With DFT-r2SCAN, we obtain for a Ga3 Tb2 Zn2(112) slab (space group Cmcm) a work function of 4.0 eV.
Calculations on a hcp Sc(20-21) slab (space group P6_3/mmc) with DFT-r2SCAN yield a work function of 3.4 eV. As measured, Sc (P63/mmc) has a work function of 3.5 eV.
Calculations on Ag2HgSiTe3S (space group Cm) with r²SCAN+rVV10 yield a net moment of 0.0 μB per atom.
With DFT-r2SCAN, we obtain for an As3 In5 Se3(110) slab (space group Pmm2) an adsorption energy of whole CH4 in r2SCAN of -0.14 eV.
Calculations on Mo3 O6 V1 (space group R3) with r²SCAN+U yield a largest atomic moment of 1.71 μB, a magnetisation of 0.10 T and a lead of parallel spins over the best other order of -163 meV per magnetic atom.
With r²SCAN+rVV10, we obtain for ordered Mg0.2Zn0.8Te (space group I-4) (elements: metals) an energy of the cheapest swap of two unlike atoms of 0.02 eV.
Calculations on an Al1 Ca1 O4 Sm1(110) slab (space group I4mm) with DFT-r2SCAN yield a surface energy of 1.5 J/m².
Calculations on B2 Ta2 Ti1 (space group P4/mbm) with DFT-r2SCAN yield a volume of 12 Å³ per atom.
Calculations on the (100) surface of Sc3ZnN (space group Pm-3m) with DFT-r2SCAN (remark: on the Sc2N side of (100), next to Sc) yield a barrier to splitting adsorbed H2 in r2SCAN of 0.24 eV, an energy of H2's fragments side by side in r2SCAN of -2.11 eV and a transition-state energy for splitting H2 in r2SCAN of -0.07 eV.
Calculations on a P1 Ru1 Ta1(012) slab (space group Pnma) with DFT-r2SCAN yield a work function of 4.3 eV.
Calculations on an Al1 C1 Hf1 Ta1(10-10) slab (space group P-6m2) with DFT-r2SCAN yield a surface energy of 2.1 J/m².
Calculations on As1 S1 Si1 (space group P-1) with HSE06 with spin-orbit coupling yield a theoretical band gap of 1.9 eV.